Computed values

At the PBEsol level, HfZrO4 (space group P2_1) (+3.6% biaxial strain in the (010) plane, other dimensions held) shows a m_e* of 1.86 mₑ.
At the PBEsol level, spinel Ni2GeO4 (+0.75% biaxial strain in the (001) plane) (remark: doubtful) shows a m_e* of 0.75 mₑ.
According to LDA, GeHf2N4 (space group P2_1/m) (remark: doubtful) has a m_e* of 0.46 mₑ.
At the PBEsol level, Ta3NbO10 (space group Pm) (-3.6% biaxial strain in the (001) plane, other dimensions held) shows a m_e* of 0.67 mₑ.
According to PBE+D3(BJ), ZrPtS4 (space group C2/m) has a m_e* of 0.40 mₑ.
At the PBEsol level, Cd4S3Te (space group Cm) (at 4 GPa) (remark: doubtful: it relaxed to a cell whose proportions differ from the given one's by over 8%) shows a m_e* of 0.11 mₑ.
According to GLLB-SC, BiSeCl (space group Pnma) has a m_e* of 0.39 mₑ.
According to r2SCAN, SrTiO3 (space group P6_3/mmc) (+2% uniaxial strain along [1-100], other dimensions held) has a m_e* of 0.72 mₑ. Experimentally, SrTiO3 (Pm-3m) has an electron mass of 1.8 mₑ (roughly, a density-of-states mass, at light doping, below 9 K, from the electronic specific heat, on Nb-doped single crystals).